formula; symmetry; case; functional; result; measured
rhombohedral Pb3Si; R3m; -; PET-MAD-S 1.6 (machine-learned potential); bulk modulus B 38 GPa; -
TiHfCN; P4/mmm; -1.6% biaxial strain in the (100) plane; r2SCAN meta-GGA; "average DOS within approximately ±0.2 eV of the Fermi level 0.283 states/eV per atom; ⟨vF⟩ 6.941 10⁵ m/s; total energy per atom referenced to zero strain 11.36 meV/atom; average in-plane stress (tensile positive) -10.48 GPa"; -
hcp Co; -; external pressure of 15 GPa; r2SCAN meta-GGA; "average DOS within approximately ±0.2 eV of the Fermi level 0.682 states/eV per atom; electron spin polarization in an energy window around EF -67.02 %; largest single-site spin moment (m_max) 1.833 μ_B"; Co (P63/mmc) at ambient pressure: ordered moment 1.71 μB (powder, for Co)
cubic TiNiSi; F-43m; -; DFT-LDA; formation energy from the elements -0.85 eV per atom; -
trigonal Zn6S5Se; P3m1; under biaxial strain of -0.75% in the (0001) plane; Stillinger-Weber (force field); "total energy per atom referenced to zero strain 0.841 meV/atom; average in-plane stress (tensile positive) -0.895 GPa"; -
trigonal ScGe2SbSe5; P3m1; [1-100] axis strained uniaxially by -1.5%; DFT-LDA; "total energy per atom referenced to zero strain 1.360 meV/atom; uniaxial stress (tension positive) -1.270 GPa"; -
Ga3PAs2; P3m1; -; HSE03; calculated lowest direct bandgap 1.565 eV; -
tetragonal Tm4Mn4Sn7; I4/mmm; -; DFT (PBE); "cell parameter a 14.95 Å; lattice constant c 5.809 Å"; a = 14.88, c = 5.837 Å (diffraction)